In experiments on TiN (phase not stated), the band gap is 0 eV (metallic, no gap). AM05 predicts that TiN [P6_3/mmc] has a calculated band gap of 0.00 eV. PBE gives VN [P-6m2] (in the TaN lattice) (remark: without LO-TO splitting) a highest-frequency Γ mode without LO–TO splitting of 370 cm-1. Experiment gives WSi2 (I4/mmm) a volume of 13.48 Å³/atom (diffraction). PET-OMat-S+D3(BJ) (machine-learned potential) gives beta-WSi2 a cell volume per atom of 13.2 Å³ per atom. Stillinger-Weber (force field) predicts that Cd5S2Se2Te [I-4m2] ((100) plane strained biaxially by +0.75%) has a cell volume per atom of 27.9 Å³ per atom. MACE-MPA-0+D3(BJ) (machine-learned potential) gives HfSSe [P3m1] ((0001) plane strained biaxially by -1.2%) a lowest Γ-point phonon frequency excluding acoustic modes (imaginary reported as negative) of 130.8 cm-1. PET-OMat-S (machine-learned potential) predicts that shandite-type Co3InSnS2 ([11-20], [0001] shear strain component = +1.5%) has an energy relative to the unstrained structure of 0.650 meV per atom and a shear stress component of 0.878 GPa. LDA gives WTiO4 [P2/c] (remark: doubtful: it includes the strain energy of another functional's geometry) a ΔEf of -2.78 eV atom⁻¹. PBE gives TiTaAl6 [Cmmm] ((001) plane strained biaxially by +1.5%) a mean density of states in a window of roughly ±0.2 eV centred on EF of 0.286 states/eV per atom. PET-MAD-S 1.6 (machine-learned potential) predicts that Li4CaB2O6 [Pnnm] (+1.5% biaxial strain in the (100) plane) has a cell volume per atom of 10.0 Å³ per atom. PBEsol predicts that Zn2SnGeO6 [R3] (remark: doubtful: it includes the strain energy of another functional's geometry) has a ΔEf of -1.59 eV atom⁻¹. LDA predicts that PtPb4 [Ccce] has a lattice parameter a of 6.607 angstrom, a b-axis lattice constant of 11.91 angstrom, a c-axis length of 6.603 angstrom, a density of 13.08 g/cm^3 and an average distance from each atom to its closest neighbor of 2.843 angstrom. PBE predicts that Au3Mg [Pm-3m] has a B0 of 111 GPa. Measurements on Ni3Sb (Pmmn) find a formation enthalpy of -75.3 kJ/mol (δ). PBE gives Ni3Sb [Pmmn] a ΔEf of -0.15 eV atom⁻¹. PBEsol predicts that Ge2CO6 [C2] (in the Si2CO6 lattice) has an isotropic shear modulus μ (Hill approximation) of 35.60 GPa, a VRH Young's modulus of 95.54 GPa, a Poisson's ratio (Hill) of 0.342, a longitudinal wave speed cL in a polycrystal of 5.721 km/s and an aggregate shear-wave velocity VS of 2.804 km/s. PET-OMAD-S (machine-learned potential) gives In3GaN2As2 [P-4m2] a cell volume per atom of 20.0 Å³ per atom. r2SCAN predicts that W3Ag [P2/m] has a density of 16.95 g/cm^3, an average distance from each atom to its closest neighbor of 2.683 angstrom, a lattice parameter a of 2.683 angstrom, a b-axis lattice constant of 4.534 angstrom, a c-axis length of 5.397 angstrom and a β (conventional cell) of 100.3 deg. PBE+U gives SrMnCr4O8 [Imm2] a ΔEf of -2.21 eV atom⁻¹. PBE predicts that In3GaP4 [P-43m] (-2% [110] uniaxial strain) has an energy relative to the unstrained structure of 3.026 meV per atom and a tension-positive uniaxial stress of -1.928 GPa. PBEsol predicts that NaLiTaNbO6 [R3] has a cell volume per atom of 11.3 Å³ per atom. LDA predicts that HfZrTiN3 [Imm2] (remark: doubtful: it includes the strain energy of another functional's geometry) has a ΔEf of -2.15 eV atom⁻¹. r2SCAN gives RuCo3NiSi10 [Cm] (-1% [010] uniaxial strain) a cell volume per atom of 13.0 Å³ per atom. r2SCAN+D3(BJ) gives SnSi3O8 [C2/m] (C2/m atomic arrangement) (remark: doubtful: it includes the strain energy of another functional's geometry) a ΔE vs. P2/m order of -9.229 meV per atom. PET-OMAD-S (machine-learned potential) gives CaCdO2 [P4/mmm] ((001) plane strained biaxially by +3.6%) a cell volume per atom of 13.9 Å³ per atom. Experiment gives GeSe (Fm-3m) a = 5.73 Å (high-temperature cubic B1). Experiment gives GeSe (orthorhombic, Pnma) a density of 5.529 g/cm³. r2SCAN gives rocksalt GeSe [Fm-3m] a lattice parameter a of 5.617 angstrom, a density of 5.683 g/cm^3, an average distance from each atom to its closest neighbor of 2.808 angstrom, a shortest bond length from Se to its first coordination sphere of 2.808 angstrom and a first-shell Se bond distance (max.) of 2.808 angstrom. r2SCAN+D3(BJ) gives ZnSeCl [P21/m] a cell volume per atom of 21.6 Å³ per atom. WC gives Ti2CN [P4/mmm] ((100) plane strained biaxially by +1.5%) a mean density of states in a window of roughly ±0.2 eV centred on EF of 0.328 states/eV per atom and an average vF of 5.820 10⁵ m/s. PBEsol gives monoclinic GaAlO3 [C2/m] (+1.6% [100] uniaxial strain) a first-shell O bond distance (max.) of 2.061 angstrom and an average transverse strain of -0.454 %. PBEsol predicts that YLuTa2O8 [P2] has a cell volume per atom of 12.0 Å³ per atom. PBE gives CdMnTe2 [P3m1] (remark: not the ground state; without LO-TO splitting) a highest-frequency Γ mode without LO–TO splitting of 178 cm-1. PBE predicts that HfGeO4 [P-4m2] (in the HfZrO4 lattice) has an average distance from each atom to its closest neighbor of 2.009 angstrom and a mean distance d_avg of the 4 nearest atoms from the Ge site of 1.998 angstrom. r2SCAN predicts that LiV2O4 [Fd-3m] ((001) plane strained biaxially by -1.5%) has a density of 4.198 g/cm^3, an average distance from each atom to its closest neighbor of 1.924 angstrom, a shortest bond length from Li to its first coordination sphere of 1.910 angstrom, a first-shell Li bond distance (max.) of 1.910 angstrom and an εzz (z normal to the (001) plane) of 1.489 %. rVV10 predicts that Fe2SSe [P4mm] (remark: doubtful; without LO-TO splitting) has a highest-frequency Γ mode without LO–TO splitting of 388 cm-1.